Calculated properties

[r2SCAN+D3(BJ)] Sr2Zn4Ga3Ge [C222], neutral gallium antisite on the zinc site (site 3 of 3), relative to the pure elements, supercell of 30 atoms: E_f = -0.23 eV
[HSE06 hybrid DFT] AgCNS [Pnnm], Se substituting for N, 1 in 8: calculated largest Eg near the Fermi energy = 1.944 eV, calculated HOMO-LUMO gap = 1.944 eV, total spin magnetic moment of the cell = 1 μ_B, max. atomic spin moment ms = 0.373 μ_B [measured: AgCNS (C2/c): band gap 3.4 eV (powder, nanostructure, diffuse reflectance)]
[r2SCAN meta-GGA] HfSi3Ge3C7 [Cm] (remark: doubtful): harmonic average of the effective mass of holes over crystal directions = 0.564 mₑ
[r2SCAN+rVV10] CoPdSi(100) surface [P4/nmm], thickness t = 10.5 Å: net spin moment = 0.11 Bohr magnetons per atom
[DFT-LDA] Ga2AlAs3 [P3m1], neutral gallium monovacancy (site 1 of 4), calculated in a cell of 36 atoms: calculated HOMO-LUMO gap = 0.000 eV
[PET-OMAD-S+D3(BJ) (machine-learned potential)] Ga3NPAs [Imm2]: Debye temperature from elastic wave velocities = 390.3 K
[WC] Au8AgIn2(001) surface [Immm], thickness t = 5.9 Å: calculated bandgap = 0.00 eV
[v2-sregTM] ZrNbTe4 [C2/m], 2D form, 1 monolayer: calculated bandgap = 0.00 eV
[DFT (PBEsol)] TiCu3Te3Se [R3m], substitutional sulfur impurity at the tellurium site, substituted fraction x = 1/12: N(E) within ~0.4 eV of EF = 0.604 states/eV per atom
[DFT (PBEsol)] Ti4TaFe5 [P4/mmm]: Debye temperature from elastic wave velocities = 460.6 K
[HSE06 hybrid DFT] ZrAgZn2 [P4/mmm], Cu substituting for Zn, 1 in 16: energy of substitution = 0.45 eV
[HSE12s] Fe5GaAl2 [I4/mmm], neutral aluminum monovacancy, calculated in a cell of 32 atoms: N(E) within ~0.4 eV of EF = 0.279 states/eV per atom, near-EF spin polarization = -24.60 %, total spin magnetic moment of the cell = 54.01 μ_B, max. atomic spin moment ms = 3.156 μ_B
[HISS] Ba2SnBiO6 [Fm-3m]: N(E) within ~0.4 eV of EF = 0.087 states/eV per atom
[BEEF-vdW] NiCu2Zn3 [P-3m1], (10-10) surface, 3.5 Å film (remark: doubtful): N(E) within ~0.2 eV of EF = 0.426 states/eV per atom
[r2SCAN meta-GGA] LaNi2Si2 [P4/nmm], neutral silicon antisite on the nickel site (4-fold site), calculated in a cell of 30 atoms: N(E) within ~0.4 eV of EF = 0.493 states/eV per atom
[r2SCAN meta-GGA] In7P4Sb3 [P1], neutral antimony antisite on the phosphorus site (site 4 of 4), relative to the pure elements, supercell of 28 atoms: E_f = 0.35 eV